Calculated properties

formula; theory; cell volume per atom [A^3/atom]; expt.
rocksalt magnesium monosulfide; PET-OMat-S (machine-learned potential); 17.8; volume 17.61 Å³/atom (diffraction)